Calculated properties

[revPBE] ordered Hf0.5Ti0.5Mo0.5W0.5O4 [Pmmm], (100) in-plane biaxial strain of +2%: spin polarisation near the Fermi level = 33.12 %, largest spin moment on one atom = 1.298 μB
[PBE] AlCoLa2O6 [P4/mmm], (100) in-plane biaxial strain of +1% (remark: doubtful: the k-mesh, or the interpolation on it, may be too coarse): spin polarisation near the Fermi level = -35.02 %, largest spin moment on one atom = 0.210 μB
[PBEsol] Ba2FeO6Sn [Cmmm] (remark: doubtful): spin polarisation near the Fermi level = -17.72 %
[LDA] RhNi2Cu [Cmmm] (remark: doubtful): spin polarisation near the Fermi level = -9.74 %
[PBEsol] EuN2Sn [P3m1], (0001) in-plane biaxial strain of +1.6% (remark: doubtful): spin polarisation near the Fermi level = 88.02 %
[LDA] AlLu2MnO6 [P4/mmm]: spin polarisation near the Fermi level = -83.89 %
[PBEsol] ordered Ni3Ga0.5Al0.5 [P4/mmm]: spin polarisation near the Fermi level = -39.97 %, largest spin moment on one atom = 0.247 μB
[r2SCAN] half-Heusler BiHoPt (remark: doubtful): spin polarisation near the Fermi level = -81.46 %
[PBEsol] NbO4V [Cmmm], +0.75% [001] uniaxial strain: spin polarisation near the Fermi level = 83.84 %, largest spin moment on one atom = 1.510 μB, uniaxial stress, positive in tension = 1.859 GPa
[PBE] HfO7RuSr3 [I4mm], (001) in-plane biaxial strain of +1.6%: spin polarisation near the Fermi level = -53.81 %, largest spin moment on one atom = 1.513 μB, mean in-plane stress, positive in tension = 4.044 GPa
[PBE] Fe2Mn3Pt3 [P-4m2] (remark: not the ground state): spin polarisation near the Fermi level = -23.74 %, largest spin moment on one atom = 3.482 μB
[PBE] Cu2NiPt [Cm] (remark: doubtful): spin polarisation near the Fermi level = -25.50 %
[r2SCAN+rVV10] β-CoH2O2, (0001) in-plane biaxial strain of -0.8%: spin polarisation near the Fermi level = -100 %, largest spin moment on one atom = 2.704 μB, energy relative to the unstrained cell = 0.420 meV/atom, mean in-plane stress, positive in tension = -1.413 GPa
[PBEsol] CoFeMn [I4mm], [100] axis strained by +2%, remaining dimensions unchanged (remark: doubtful): spin polarisation near the Fermi level = 51.64 %, uniaxial stress, positive in tension = 5.191 GPa
[rSCAN] SrCaMn2Bi4 [P4mm] (remark: not the ground state): spin polarisation near the Fermi level = -28.91 %, largest spin moment on one atom = 4.158 μB
[PBEsol] CaCd4Sb4Ti [P2/m]: spin polarisation near the Fermi level = 71.86 %, largest spin moment on one atom = 1.271 μB
[LDA] CoNi4Pt2Ru [Pmmm]: spin polarisation near the Fermi level = -27.19 %, largest spin moment on one atom = 1.529 μB
[WC] rock-salt NiO, (001) biaxial strain, ε_∥ = +2.4%, ε_⊥ = 0 (remark: not the ground state): spin polarisation near the Fermi level = 3.61 %
[PBEsol] Ga2MnO6Si [P-6m2] (remark: doubtful): spin polarisation near the Fermi level = 3.63 %, largest spin moment on one atom = 3.884 μB
[PW91] Li8O6V [R-3], (0001) in-plane biaxial strain of +1.5% (remark: doubtful): spin polarisation near the Fermi level = 98.94 %
[PBE] Ag3Co2CuSn2 [Amm2]: spin polarisation near the Fermi level = -47.22 %, largest spin moment on one atom = 1.270 μB
[PBEsol] CaCu5-type Co5La [P6/mmm]: spin polarisation near the Fermi level = -80.05 %, largest spin moment on one atom = 1.526 μB [experimental value: ordered moment 1.6 μB (for Co, 293 K, time-of-flight neutron powder diffraction)]
[PBEsol] CrNiO4Pd2 [P2/m] (remark: doubtful): spin polarisation near the Fermi level = 59.10 %, largest spin moment on one atom = 2.491 μB
[SCAN] AgBaCuO5Y [P4mm]: spin polarisation near the Fermi level = -25.99 %, largest spin moment on one atom = 0.317 μB
[rev-vdW-DF2] MoVS4 [P-6m2], on the lattice of MoVSe4: spin polarisation near the Fermi level = -52.89 %, largest spin moment on one atom = 0.799 μB
[RPBE] Co5NiTi4 [P4/mmm]: spin polarisation near the Fermi level = -11.73 %
[LDA] Cl2MnS4Sc2 [I4/mmm], [110]–[001] shear strain: +1.5% (remark: doubtful: the average over energy may be far from the value at the Fermi level itself, and can even change the other way): spin polarisation near the Fermi level = 86.05 %
[LDA] LiMnNbO4 [Imma] (remark: not the ground state; doubtful): spin polarisation near the Fermi level = -1.90 %
[PBE] NiOSSr [Pmmm] (remark: doubtful): spin polarisation near the Fermi level = -55.37 %, largest spin moment on one atom = 0.450 μB
[PBEsol] O3PV [P4mm], P = 5 GPa: spin polarisation near the Fermi level = 44.48 %
[vdW-DF-cx] S4SnV, two-dimensional crystal, at the lattice parameters of VSnSe4 (remark: doubtful): spin polarisation near the Fermi level = 62.98 %, largest spin moment on one atom = 0.792 μB
[LDA] Co6Ga2GeMn3 [P-3m1] (remark: doubtful: the average over energy may be far from the value at the Fermi level itself, and can even change the other way): spin polarisation near the Fermi level = 56.45 %